Within PBEsol, Al₂NP (space group R3m) (-2.4% biaxial strain in the (0001) plane) is found to have a perpendicular strain ε⊥ along the (0001) normal of 1.356 %.
Ga4Se3Te3 (space group P2/m) was studied in PBE+rVV10L (remark: doubtful: it includes the strain energy of another functional's geometry), where its E_form equals -0.28 eV atom⁻¹.
LiNaSb₂F₁₂ (space group R-3m) was studied in SevenNet-0 (machine-learned potential), where its lowest ω_opt(Γ) (< 0 if imaginary) equals -41.65 1/cm.
Within SCAN, Ni₂PI (space group Pmn2₁) (on the lattice of Cr2PI) is found to have a density of states within about 0.2 eV of the Fermi energy of 0.596 states/eV per atom.
A 2D sheet of SnSe (-2% biaxial strain in its plane) was studied in PW91, where its effective mass of electrons equals 0.10 m0.
Bi₂Hg₃ (space group Pn-3m) was studied in LAK (remark: doubtful: it includes the strain energy of another functional's geometry), where its E_form equals 0.51 eV atom⁻¹.
Within PBE0, anatase TiO₂ (space group I4₁/amd) (+1.5% shear strain between [100] and [001]) is found to have a computed direct gap Eg,dir of 4.729 eV. Experimentally, unstrained TiO2 (anatase, I41/amd) has a smallest direct gap of 3.5 eV.
Within r2SCAN, Ni₃Co (space group Cmmm) (-2% biaxial strain in the (001) plane) is found to have a density of states within about 0.2 eV of the Fermi energy of 0.982 states/eV per atom, a mean carrier speed at the Fermi energy of 3.078 10⁵ m/s, a degree of spin polarisation around EF of -73.88 % and a largest local spin magnetic moment μ_spin of 1.886 μB. In experiments on unstrained Ni3Co (alloy, Fm-3m), the ordered moment is 1.9 μB (for Co, neutron diffuse scattering).
In2GeGa2Te5 (space group R3m) was studied in PET-OMat-S (machine-learned potential), where its E_form equals -0.22 eV atom⁻¹.
Within PBE+D3, InGa5Se4S2 (space group Cm) (+3.6% biaxial strain in the (100) plane) is found to have a hole conductivity effective mass (directional harmonic mean) of 0.212 m0.
Co₃Li₄OF₈ (space group Cm) (-1% biaxial strain in the (100) plane) was studied in WC, where its largest local spin magnetic moment μ_spin equals 2.665 μB.
ZrSi (space group P6₃/mmc) (+1.6% biaxial strain in the (0001) plane, other dimensions held) was studied in PBEsol, where its strain energy per atom equals 6.703 meV per atom and its average in-plane stress (tensile positive) equals 3.309 GPa.